Computed values

| Crystal | Symmetry | Case | lab value | Functional | Remark | Result |
|---|---|---|---|---|---|---|
| mullite-type PbAlO(BO3) | - | - | - | BLYP | - | E_form -2.44 eV per atom |
| alpha-gallium(II) telluride | - | - | - | r2SCAN+D3 | - | highest Γ-point phonon frequency including LO-TO splitting 286 cm⁻¹ |
| half-Heusler TiCoSb | F-43m | - | Young's modulus = 196 GPa (half-Heusler, polycrystal, spark plasma sintered, PEM) | rev-vdW-DF2 | - | aggregate shear modulus 76.7 GPa; isotropic Young's modulus 196 GPa; isotropic transverse contraction ratio 0.279; elastic constant C11 268 GPa; elastic constant C12 87.1 GPa; elastic constant C13 87.1 GPa |
| δ-yttrium(III) sulfide | - | - | formation enthalpy = -1180 kJ/mol (298 K) | vdW-DF3-opt2 | - | E_form -2.22 eV per atom |
| orthorhombic lanthanum nickel carbide | Amm2, orthorhombic | - | - | optB86b-vdW | - | E_form -0.32 eV per atom |
| beta-gallium(III) oxide | - | based on the r2SCAN crystal structure | refractive index = 1.95 (β, at 589 nm) | r2SCAN with independent particles and HSE06's gap, at 589 nm | - | n 1.89; birefringence 0.0216 |
| rock-salt LiCl | Fm-3m | - | static permittivity = 11.95 | r2SCAN+rVV10 | - | static εr 11.0 |
| CsCl-type CsI | Pm-3m | - | zone-centre TO phonon = 62 cm⁻¹ (infrared reflectivity oscillator fit) | SCAN | - | νTO(Γ) 59.0 cm⁻¹ |
| rock-salt ytterbium monosulfide | Fm-3m, cubic | - | - | r2SCAN+D4 | - | elastic constant C33 187 GPa; elastic constant C44 42.6 GPa; elastic constant C66 42.6 GPa |
| A15 V3Ir | Pm-3n | - | - | r2SCAN+rVV10 | - | cohesive energy E_coh 6.16 eV per atom |
| chalcopyrite zinc tin phosphide | I-42d, tetragonal | - | - | PBE+D3 | without LO-TO splitting | maximum zone-center phonon frequency (no LO-TO splitting) 354 cm⁻¹ |
| monoclinic Li2In2GeSe6 | Cc, monoclinic | - | - | AM05 | - | E_form -0.68 eV per atom |
| CoPt3 | Pm-3m | - | ordered moment = 1.64 μB (L1_2 ordered, for Co, bulk, chemically ordered, polarized neutron scattering), ordered moment = 0.26 μB (L1_2 ordered, for Pt, bulk, chemically ordered, polarized neutron scattering) | AM05 | - | local spin moment on Co 1.92 Bohr magnetons; local spin moment on Pt 0.31 Bohr magnetons |
| cubic platinum diarsenide | Pa-3, cubic | - | - | optB88-vdW | - | aggregate shear modulus 82.6 GPa; isotropic Young's modulus 205 GPa; isotropic transverse contraction ratio 0.243; elastic constant C11 286 GPa; elastic constant C12 57.3 GPa; elastic constant C13 57.3 GPa |
| orthorhombic Ba2GdInTe5 | Cmc21, orthorhombic | - | - | HSEsol | - | net magnetic moment μ 0.78 μB/atom |
| NaBa2Cu3S5 | C2/m | - | - | revTPSS | - | calculated Eg 0.61 eV |
| cubic CaFe4Sb12 | Im-3, cubic | - | - | r2SCAN+D3 | - | longitudinal sound speed 4.56 km/s; S-wave velocity VS 2.76 km/s; ΘD 320 K |
| tetragonal ScCu2 | I4/mmm, tetragonal | - | - | PET-OMat (a learned potential that was trained on PBE), at its own relaxed structure and not DFT's | - | E_form -0.26 eV per atom |
| tetragonal CsAg5Te3 | P42/mnm, tetragonal | - | a = 14.672, c = 4.601 Å (diffraction) | SCAN | - | lattice parameter along the a axis 14.671 Å; cell length c 4.555 Å |
| Ni2ZrAl | Fm-3m | - | - | rVV10 | - | net magnetic moment μ 0.00 μB/atom |
| wolframite-type magnesium tungsten oxide | - | - | bulk modulus = 144 GPa (single crystal, high-pressure single-crystal diffraction of Macavei and Schulz) | LAK, under hydrostatic pressure | - | bulk modulus B0 151 GPa |
| monoclinic Bi7O5F11 | C2, monoclinic | - | band gap = 4.05 eV (UV-vis diffuse reflectance) | r2SCANh | - | calculated Eg 5.31 eV |
| vacancy-ordered double perovskite cesium hexaiodostannate | - | geometry: r2SCAN-rVV10 | - | r2SCANh | - | calculated Eg 0.80 eV |
| matlockite-type SrClF | P4/nmm | - | - | B3LYP | - | calculated Eg (direct) 7.68 eV |
| B1 cesium fluoride | - | - | bulk modulus = 25 GPa (295 K, average of room-temperature measurements in Landolt-Börnstein) | DFT-LDA | - | bulk modulus B0 34 GPa |
| orthorhombic Cs2CdGe3Se8 | P212121, orthorhombic | - | a = 7.705, b = 12.682, c = 17.821 Å (293 K, diffraction, on the paper's own axes) | vdW-DF3-opt2 | - | lattice parameter along the a axis 7.702 Å; b 12.417 Å; cell length c 17.929 Å |
| LaAuSb2 | P4/nmm | - | volume = 25.66 Å³/atom (diffraction) | SCAN | - | mean atomic volume 25.9 Å^3/atom |
| trirutile-type nickel tantalate | - | - | - | rVV10 | - | longitudinal sound speed 6.08 km/s; S-wave velocity VS 3.21 km/s; ΘD 460 K |
| triclinic KSbSe2 | P-1, triclinic | - | - | HSEsol | - | lattice parameter along the a axis 6.413 Å; b 6.418 Å; cell length c 12.366 Å; α 98.48 degrees; unit cell parameter beta 99.25 degrees; unit cell angle ∠(a, b) 102.38 degrees |
| Th3P4-type Nd3Te4 | - | - | volume = 29.95 Å³/atom (diffraction) | DFT (PBE) | - | mean atomic volume 31.1 Å^3/atom |
| orthorhombic neodymium orthoferrite | - | - | formation enthalpy = -1360 kJ/mol (compiled experimental thermochemistry) | vdW-DF3-opt2 | - | E_form -2.58 eV per atom |
| ordoñezite (zinc antimonate) | - | - | a = 4.67, c = 9.24 Å (ordoñezite) | B3LYP | - | lattice parameter along the a axis 4.726 Å; cell length c 9.355 Å |